Calculated properties

Calculations on Mo4HfSiN2 in P-6m2 with DFT-PBEsol yield an elastic constant C33 of 363.0 GPa, an elastic constant C44 of 27.53 GPa, a Poisson's ratio (Hill average) of 0.429, a longitudinal speed of sound in a polycrystal of 5.215 km/s, a transverse speed of sound in a polycrystal of 1.841 km/s and an elastic Debye temperature of 261.8 K.
Calculations on YPd6Sb in P4/mmm with PET-MAD-S 1.6 (machine-learned potential) yield an elastic constant C44 of 59.28 GPa, a Poisson's ratio (Hill average) of 0.326, a longitudinal speed of sound in a polycrystal of 4.263 km/s, a transverse speed of sound in a polycrystal of 2.165 km/s and an elastic Debye temperature of 282.5 K.
With DFT-PBEsol, we obtain for ScNaSnS4 in Imma (remark: without LO-TO splitting) a top optical phonon of 335 cm⁻¹.
Calculations on Ag5Te2Se in C2/c (-1.2% biaxial strain in the (001) plane) with DFT-r2SCAN yield a lattice constant a of 4.580 Å, a lattice constant b of 13.53 Å, a lattice constant c of 13.32 Å, a density of 7.032 g/cm³, a mean distance to the nearest neighbour of 2.657 Å and a shortest distance from Te to its first shell of neighbours of 2.744 Å.
With PBEsol+DMFT, we obtain for CrSeBr in C2/m a largest lasting moment of a d shell in the paramagnet of 3.266 μB and a largest instantaneous moment of a d shell of 3.463 μB.
With SCAN+rVV10, we obtain for TiNb6Ge in Amm2 (remark: doubtful: it includes the strain energy of another functional's geometry) an energy of formation of -0.14 eV per atom.
Calculations on Sc6AsP2Sb3 in C2/m (-0.5% biaxial strain in the (010) plane) with DFT-PBEsol yield a density of states within about 0.4 eV of the Fermi level of 0.271 states/eV per atom, an energy relative to the unstrained cell of 0.491 meV/atom and a mean in-plane stress, positive in tension of -0.761 GPa.
With r2SCAN0, we obtain for SnGeS3 in P21/c a calculated band gap of 3.04 eV. Experiment gives it a band gap of 2.23 eV.
With DFT-r2SCAN, we obtain for CsLaSn2O6 in P4/mmm (-1.5% uniaxial strain along [001]) an energy relative to the unstrained cell of 2.971 meV/atom and a uniaxial stress, positive in tension of -4.298 GPa.
With DFT-PBEsol, we obtain for IrCoPbO6 in P-31c a calculated band gap of 0.00 eV.
With PET-OMat-S (machine-learned potential), we obtain for Ni5Cu in P-6m2 an energy of formation of 0.03 eV per atom.
With PET-OMat-S (machine-learned potential), we obtain for Ga2Al4Sb5P in P3m1 an elastic constant C44 of 24.26 GPa, a Poisson's ratio (Hill average) of 0.259, a Vickers hardness (empirical estimate) of 4.327 GPa, a longitudinal speed of sound in a polycrystal of 4.521 km/s, a transverse speed of sound in a polycrystal of 2.579 km/s and an elastic Debye temperature of 279.4 K.